HSE12s predicts that Sn₃O₄ [P2₁/c, #14] (+2% uniaxial strain parallel to [001]) has a calculated bandgap of 2.38 eV. Experimentally, Sn3O4 (P21/c) has a band gap of 2.46 eV (powder, nanostructure, UV-vis diffuse reflectance). r2SCAN+rVV10+SOC gives Ti2Zn2Sn [Cmmm] a calculated bandgap of 0.00 eV. r²SCAN gives Li₂WO₄ [Fd3̄m, #227] a calculated bandgap of 5.13 eV. Experiment gives Li2WO4 (R-3) an optical gap of 4.1 eV (direct-transition Tauc fit, Kubelka-Munk Tauc plot). SCAN+rVV10 predicts that ordered Si₀.₅Sn₀.₅ [Iba2, #45] has a calculated bandgap of 0.00 eV. HSE gives chalcopyrite LiInSe2 [I-42d] a calculated bandgap of 2.59 eV. Experiment gives LiInSe2 (Pna21) a band gap of 2.85 eV. HSE gives tetrataenite (NiFe) (+1.5% uniaxial strain parallel to [100]) a calculated bandgap of 0.00 eV. HSE predicts that LiNbPtCd [F-43m] has a calculated bandgap of 1.03 eV. LDA (VWN) gives ordered Zn₀.₅Hg₀.₅O [C2/c, #15] a calculated bandgap of 0.98 eV. r²SCAN predicts that Sc₂HfNbO [P4/mmm, #123] has a calculated bandgap of 0.00 eV. HSE gives NaPtPS₄ [I4/mcm, #140] a calculated bandgap of 2.70 eV. LDA gives HgZn4Se4Te [Imm2] a calculated bandgap of 0.42 eV. GGA-PBEsol predicts that LiAlCl₄ [I4̄, #82] has a calculated bandgap of 5.60 eV. HISS predicts that SrLaAuSTe₂ [Cmcm, #63] (+1.6% (001) biaxial strain) has a calculated bandgap of 1.69 eV. AK13 predicts that Cs₃H₂F [Immm, #71] has a calculated bandgap of 5.88 eV. r2SCAN+D3(BJ)-ATM predicts that MAX-phase Ti₂CGe has a calculated bandgap of 0.00 eV. In experiments on it, the band gap is 0 eV (a metal, no gap). WC gives Ba₃Mg₂Cu₂As₄ [P3̄m1, #164] (remark: doubtful: the gap is so narrow that the bands may be crossed or inverted) a calculated bandgap of 0.11 eV.